Simulation summary

V11Co2Rh3 in P-4m2 by r2SCAN meta-GGA -> cell volume per atom 13 Å^3/atom
rhombohedral Cu₃TeS₃Cl in R3m, no. 160 by r2SCAN meta-GGA -> cell volume per atom 20 Å^3/atom [lab value: volume = 20.34 Å³/atom (293 K, diffraction)]
Li4Fe3RuO8 in R-3m by r2SCAN+U -> cell volume per atom 9 Å^3/atom
rhombohedral Y-Mg-Zn compound Y₂MgZn₃ in R3̄m, no. 166 by r2SCAN meta-GGA -> cell volume per atom 20 Å^3/atom